{"compound": "PbLa5Te4", "space_group": "I4/m", "method": "r²SCAN+rVV10", "volume [Å³/atom]": 34.3}
{"compound": "GaSb", "space_group": "I4/mmm", "method": "r²SCAN+rVV10", "volume [Å³/atom]": 23.3}
{"compound": "TiW3B4", "space_group": "Amm2", "method": "r2SCAN", "volume [Å³/atom]": 10.3}
{"compound": "TaFe2B2", "space_group": "P4/mbm", "method": "r2SCAN", "volume [Å³/atom]": 10.2}
{"compound": "FeNbSe3", "space_group": "P21/m", "method": "r²SCAN+rVV10", "volume [Å³/atom]": 22.0}
{"compound": "CsHgSbSe3", "space_group": "Cmc21", "method": "r²SCAN+rVV10", "volume [Å³/atom]": 31.8}
{"compound": "Cd2TeO5", "space_group": "C2/c", "method": "r2SCAN", "volume [Å³/atom]": 12.9}
{"compound": "NiSnS", "space_group": "P213", "method": "r²SCAN+rVV10", "volume [Å³/atom]": 16.8}
{"compound": "LuMn2Ga2C", "space_group": "P4/mmm", "method": "r2SCAN", "volume [Å³/atom]": 14.7}
{"compound": "BaTi5O11", "space_group": "P21/c", "method": "HSE06", "volume [Å³/atom]": 11.8, "experimental value": "volume = 11.77 Å³/atom (diffraction)"}
{"compound": "YS2", "space_group": "C2/m", "method": "r2SCAN", "volume [Å³/atom]": 23.0}
{"compound": "Ca2Mn2C2N", "space_group": "C2/m", "method": "r2SCAN", "volume [Å³/atom]": 13.5}